First-principles data

crystal  space group  case  method  remark  ω_max(Γ) [cm⁻¹]  experimental value
LiYCl4  No. 12  +2% [010] uniaxial strain  r2SCAN+D3(BJ)  without LO-TO splitting  309  -
2H-SnS2  No. 164  -  rVV10  without LO-TO splitting  313  highest zone-centre phonon = 339 cm⁻¹ (single crystal, room-temperature far-infrared reflectivity)
RuAsTe  No. 14  -  GGA-PBEsol  without LO-TO splitting  269  -
Ga6Se5S  No. 156  +1.6% [1-100] uniaxial strain  rVV10  without LO-TO splitting  300  -
Sr4ZnIn  No. 123  -  HSE  without LO-TO splitting  114  -
MgIn2HfO6  No. 146  -  HSE  without LO-TO splitting  674  -
In3GaP2As2  No. 38  strained +1.12% in shear between [100] and [010]  HSE  doubtful: the differences between the cells may be largely numerical noise or rounding; without LO-TO splitting  332  -
In6N4PAs  No. 156  -  r²SCAN  without LO-TO splitting  547  -